Simulation summary

## aluminum oxide in #194
HSE06 results
lowest optical phonon at the zone centre (negative if imaginary): 158.9 cm⁻¹

## BaIrGeO6 in P312
PBEsol results
remark: not the ground state; doubtful
formation energy: -1.61 eV per atom

## Al2GaP2As in #156, +2% [11-20] uniaxial strain, lateral dimensions fixed
rSCAN results
theoretical smallest direct gap: 1.828 eV

## Ta4Bi3InO16 in #1
r²SCAN+D3(BJ)-ATM results
remark: doubtful: it includes the strain energy of another functional's geometry
formation energy: -2.47 eV per atom

## CaN6 in #11
r²SCAN+SOC results
volume: 13.1 Å³ per atom

## In2Pb2O5 in #123
MS2 results
remark: doubtful: it includes the strain energy of another functional's geometry
formation energy: -1.12 eV per atom

## AgPdSr2N in #123
HSE03 results
lowest optical phonon at the zone centre (negative if imaginary): 38.28 cm⁻¹

## Nb4V2C3 in #164
r2SCAN results
density: 7.199 g/cm³
mean distance to the nearest neighbour: 2.129 Å
lattice constant a: 3.063 Å
lattice constant c: 14.47 Å
mean distance from the V site to its 3 nearest neighbours: 2.062 Å

## In6Bi3Te2Se in C2/m
r2SCAN results
mean distance from Bi to its 6 nearest neighbours: 3.095 Å

## Ru2MgB2 in #127
r²SCAN+SOC results
density of states within about 0.2 eV of the Fermi level: 0.380 states/eV per atom

## PtV2 in #69
HSE06 results
formation energy: -0.42 eV per atom

## Ruddlesden-Popper Sr3Fe2O6 in I4/mmm
HISS results
remark: not the ground state
net magnetic moment: 0.91 μB per atom

## CdPb5S6 in #164
SevenNet-l3i5 (machine-learned potential) results
remark: without LO-TO splitting
highest zone-center phonon frequency: 241 cm⁻¹

## Ta2LiNaS4 in #164, (0001) in-plane biaxial strain of -1%
DD-PBE0 results
theoretical smallest direct gap: 1.982 eV

## GaKGe in #194, using the KGaSi cell parameters
PET-MAD-S 1.6+D3(BJ) (machine-learned potential) results
remark: without LO-TO splitting
highest zone-center phonon frequency: 299 cm⁻¹

## Al5RhRu4 in #83
PET-OMAD-S (machine-learned potential) results
volume: 13.1 Å³ per atom

## Cs2SCl4Br2 in #139
HLE16 results
mean electron effective mass: 1.11 electron masses

## CrB-type YGe in #63, +1.6% biaxial strain parallel to (001), zero out-of-plane strain
HSEsol results
density of states within about 0.2 eV of the Fermi level: 0.385 states/eV per atom
mean Fermi velocity: 5.796 10⁵ m/s
energy relative to the unstrained cell: 7.865 meV/atom
mean in-plane stress, positive in tension: 3.361 GPa

## Ga2Li2Se3Te in #5, (010) in-plane biaxial strain of +1%
DD-r²SCANH+SOC results
theoretical band gap: 3.28 eV

## RhZnScO4 in #74, (100) in-plane biaxial strain of +1.5%
MACE-MPA-0 (machine-learned potential) results
energy relative to the unstrained cell: 3.596 meV/atom
mean in-plane stress, positive in tension: 3.245 GPa

## IGZO in #160, uniaxially strained by -0.75% along [1-100]
mBJ results
theoretical band gap: 2.90 eV
expt.: unstrained InGaZnO4 (R-3m): band gap = 3.27 eV (powder, optical gap)

## ZnCr2B in #194
r2SCAN results
lowest optical phonon at the zone centre (negative if imaginary): 93.06 cm⁻¹

## PtTl2Br2Cl4 in #139
PBEsol results
theoretical band gap: 1.13 eV

## Ru3ScB2 in #191
GAM results
density of states within about 0.2 eV of the Fermi level: 0.642 states/eV per atom

## Cu4ZrMg in #216
LDA results
density of states within about 0.2 eV of the Fermi level: 0.449 states/eV per atom

## Zr4CP3 in #221
r2SCAN results
density of states within about 0.4 eV of the Fermi level: 0.383 states/eV per atom

## GaCdSbTe in #160
MVS results
mean electron effective mass: 0.10 electron masses

## SnAlCaGe2 in #8
LDA results
theoretical band gap: 0.00 eV

## HgCd2Mg2Te5 in #160
PBEsol results
lowest optical phonon at the zone centre (negative if imaginary): 17.60 cm⁻¹
lattice thermal conductivity across the c axis at 300 K: 2.737 W/(m K)

## AlGa2BN4 in #111
PBEsol+D3 results
elastic constant C13: 182.7 GPa
elastic constant C33: 344.6 GPa
elastic constant C44: 182.3 GPa
Poisson's ratio (Hill average): 0.260
Vickers hardness (empirical estimate): 20.62 GPa
longitudinal speed of sound in a polycrystal: 9.195 km/s

## HgIn4SeTe2 in #10
HSEsol results
volume: 27.1 Å³ per atom

## La3PS2 in #71
PBEsol results
volume: 25.2 Å³ per atom